Simulation summary

Na3CeCl7 (P63mc), no spin / r²SCAN+rVV10 / density 2.81 g/cm³ / cohesive energy (E_coh) 3.71 eV per atom
ErPdGe (P-62m) / GGA-PBE / ΔE_f -0.90 eV per atom
Rb2KMoF6 (Fm-3m) / GGA-PBE / atomic volume 19.6 Å3/atom [measured: volume 17.69 Å³/atom (diffraction)]
LaCo2B2 (I4/mmm) / r²SCAN / density 7.01 g/cm³ / energy relative to competing phases -64 meV/atom / cohesive energy (E_coh) 5.59 eV per atom / total density of states (TDOS) at E_F 0.40 per eV per atom
CsPaSe3 (Pm-3m), element: Cs / PET-MAD, harmonic (on a structure that the potential relaxed and DFT didn't) / lowest Γ-point optical phonon frequency from a machine-learned potential (negative if imaginary) 64 cm-1 / maximum phonon frequency at Γ from a machine-learned interatomic potential (no NAC) 167 cm-1 / minimum phonon frequency over cell-doubling q-points with a machine-learned interatomic potential (negative values denote imaginary frequencies) 25 cm-1 / wavenumber of the largest imaginary mode from a machine-learned force field (written as negative, 0 if absent) 0 cm-1 / maximum phonon frequency (machine-learning potential) 250 cm-1 / average vibrational frequency calculated with a machine-learned force field 95 cm-1
CrTeBr (P3m1) / r²SCAN+rVV10 / ΔE_f -0.74 eV per atom
CsLiAs2O6 (P1) / HSE / calculated E_gap 5.23 eV
Co3GaSnS2 (R3m) / GGA-PBE / density 6.83 g/cm³ / energy relative to competing phases 29 meV/atom / cohesive energy (E_coh) 4.21 eV per atom / total density of states (TDOS) at E_F 0.17 per eV per atom
(C2H6O2Se)(CH4O2Se) (P1) / r²SCAN+D4 / calculated E_gap 4.32 eV
ReCo3B2 (P6/mmm) / GGA-PBE / atomic volume 9.5 Å3/atom
Li5GaSe4 (I-42m) / HSEsol / calculated direct gap E_g^dir 3.14 eV / density 3.53 g/cm³ / energy relative to competing phases 86 meV/atom [measured: Li5GaSe4 (monoclinic Li5GaS4-type, P21/m): band gap 3.2 eV (powder, diffuse reflectance spectroscopy)]
Cs2CdIBr3 (Cc) / r²SCAN+rVV10 / net spin moment 0.00 Bohr magnetons per atom
C40 TaSi2 / r²SCAN / net spin moment 0.00 Bohr magnetons per atom
Cs2MgSnTe4 (I-42m) / r²SCAN+rVV10 / atomic volume 38.7 Å3/atom
CsKGeI6 (I-4) / r²SCAN+rVV10 / density 4.64 g/cm³ / energy relative to competing phases 67 meV/atom / cohesive energy (E_coh) 2.47 eV per atom
CrI3 (R-3) / r²SCAN+rVV10 / density 5.27 g/cm³ / energy relative to competing phases -200 meV/atom / cohesive energy (E_coh) 2.67 eV per atom [measured: CrI3 (hexagonal): density 5.32 g/cm³; CrI3 (phase not stated): cohesive energy 2.39 eV per atom (heats of formation)]
V3Co (Pm-3n) / GGA-PBE / ΔE_f -0.21 eV per atom
GaCrO3 (R3c) / r²SCAN+rVV10 / density 5.85 g/cm³ / energy relative to competing phases 20 meV/atom / cohesive energy (E_coh) 5.36 eV per atom
Cs2ZrF6 (Fm-3m) / HSE / calculated E_gap 9.40 eV
LiSbO3 (Fddd) / HSE / calculated E_gap 4.64 eV
ScMnIn (Imma) / r²SCAN / calculated E_gap 0.00 eV
Be2(BO3)Br (R32) / r²SCAN+rVV10 / density 2.79 g/cm³ / energy relative to competing phases -44 meV/atom / cohesive energy (E_coh) 5.96 eV per atom
NaMnCl3 (R-3) / PBE0 / E_g (PBE0) 6.11 eV
Li2MoNF5 (P-1) / r²SCAN / maximum local moment m_max 0.75 Bohr magnetons / saturation magnetisation μ_0M_s 0.00 T / min(E_non-FM) − E_FM -62.5 meV per magnetic atom
LiScS2 (I41/amd) / r²SCAN / G 48 GPa / elastic modulus 115 GPa
KEuPdO3 (C2/m) / r²SCAN / atomic volume 15.2 Å3/atom [measured: volume 15.13 Å³/atom (294 K, diffraction)]
Pu3Ru2Ag (P4/mmm) / GGA-PBE / density 13.75 g/cm³ / energy relative to competing phases 29 meV/atom / cohesive energy (E_coh) 4.44 eV per atom / total density of states (TDOS) at E_F 2.52 per eV per atom
Ta2Fe3Co (P63/mmc) / GGA-PBE / PBE magnetocrystalline anisotropy field 7.6 T / dimensionless magnetic hardness κ from DFT-PBE 2.29 / upper bound on the energy product (PBE) 103 kJ/m³ / magnetic polarisation J (μ_0M) from DFT-PBE 0.72 T
ZrCu2Al3 (P6/mmm) / r²SCAN / density 5.40 g/cm³ / cohesive energy (E_coh) 4.38 eV per atom / total density of states (TDOS) at E_F 0.40 per eV per atom
CrF3 (Fd-3m) / constrained RPA (on PBEsol's bands without spin) / Hubbard parameter U of the frontier d bands in the constrained random-phase approximation 4.6 eV / constrained-RPA Hund's rule coupling in the frontier d manifold 0.49 eV / correlation strength U/W of the frontier d bands from constrained RPA 4.34 / ratio of the intersite electron-transfer energy cost to the hopping-induced orbital broadening 5.22
Se4O12 (I-4) / r²SCAN+D4 / density 3.39 g/cm³ / energy relative to competing phases 181 meV/atom [measured: Se4O12 (tetragonal, P-421c): density 3.44 g/cm³ (298 K)]
YAcPdSe2S (Cmcm), compare: mixture / GGA-PBEsol / V_PBEsol 22.65 Å3/atom / PBEsol formation energy -1.774 eV per atom